DFT results

At the r2SCAN+rVV10 level, SiO(OH)F in P212121 shows a volume of 11.1 Å³/atom.
According to DFT-r2SCAN, Ag3 S12 Ta5 in Cm has a density of 6.43 g/cm³, an energy above competing phases of 47 meV/atom, a cohesive energy of 5.09 eV/atom and a states at Fermi level of 0.22 per eV per atom.
According to DFT-r2SCAN, Fe3 Ge1 Sc1 Ti1 in P6_3mc has a net magnetic moment of 0.73 μB/atom.
According to DFT-r2SCAN, Ac3Bi2Sb in I4/mmm has a volume of 40.5 Å³/atom.
According to DFT-HSE06, Ti2O3(SO4) in Cccm has a net magnetic moment of 0.00 μB/atom.
According to DFT-r2SCAN, Bi3 Ca2 La4 in I4/mmm has a formation energy of -0.92 eV/atom.
At the DFT-r2SCAN level, Co2 Fe1 In1 Se4 in I2_12_12_1 shows a spin polarisation of a current along its best direction of 61 %, a largest altermagnetic splitting of 0.34 eV, a mean altermagnetic splitting of 0.063 eV and a lead of the best altermagnetic order over the best other of 14.4 meV per magnetic atom.
According to DFT-r2SCAN, Pd1 Si1 Ta1 in Pnma has a bulk modulus of 220 GPa.
According to DFT-r2SCAN, D03 Fe3Co has a largest atomic moment of 2.87 μB, a magnetisation of 2.48 T, a size of the spin polarisation at Fermi level of 21 % and a lead of parallel spins over the best other order of 309 meV per magnetic atom. Experiment gives Fe3Co (phase not stated) a saturation magnetisation of 2.504 T (298 K).
At the DFT-r2SCAN level, Ba1 Fe2 N4 Sr2 in Immm shows a volume of 18.7 Å³/atom.
At the DFT-r2SCAN level, Bi2 Pb1 Pd1 in Cmce shows a volume of 26.7 Å³/atom.
At the PBEsol, quasi-harmonic to first order level, SrAlSiN3 in P21 shows a mean linear thermal expansion at 300 K by PBEsol of 3.8 10⁻⁶/K, a mean linear thermal expansion from 300 to 1000 K by PBEsol of 5.4 10⁻⁶/K and a mean Grüneisen parameter at 300 K by PBEsol of 0.81.
At the DD-RSH-CAM with spin-orbit coupling level, ordered CsI0.8Br0.2 in R-3m shows a calculated excess of the least direct gap over the band gap by DD-RSH-CAM of 0.00 eV.
At the B3LYP level, F1 O3 Ta1 Zn1 in Pc shows a calculated least direct gap of 6.12 eV and a density of 7.27 g/cm³.
At the r2SCAN+rVV10 level, As1 Au2 S2 in C2/m shows a volume of 22.9 Å³/atom.
At the DFT-r2SCAN level, Cs1 Cu6 Na1 S4 in R3m shows a calculated least direct gap of 0.68 eV.
According to DFT-r2SCAN, As1 Cu1 Eu1 in P6_3/mmc has a formation energy of -0.98 eV/atom.
According to DFT-r2SCAN, NiOsSe4 in P21/c has a net magnetic moment of 0.00 μB/atom.
According to DFT-r2SCAN, B3 C2 Nb4 in Cmcm has a volume of 10.6 Å³/atom. As measured, it has a volume of 10.55 Å³/atom (diffraction).
According to r2SCAN+U, Cr1 K2 O6 Re1 in P6_3mc has a net magnetic moment of 0.00 μB/atom.
According to DFT-PBE, Al3 Dy3 Ni1 Si2 in P-62m (remark: 4f moments left out) has a net magnetic moment of 0.00 μB/atom.
At the DFT-PBE level, rhombohedral Ni3Se2 in R32 shows a density of 7.25 g/cm³, an energy above competing phases of -30 meV/atom, a cohesive energy of 4.17 eV/atom and a states at Fermi level of 0.45 per eV per atom. As measured, it has a density of 7.2 g/cm³ (rhombohedral, pycnometer).
At the DFT-HSE06 level, In1 Pt2 Se3 in R-3m shows a calculated band gap of 0.51 eV.
According to DFT-PBE, magnesium dibromide in P-3m1 has a calculated least direct gap of 4.47 eV.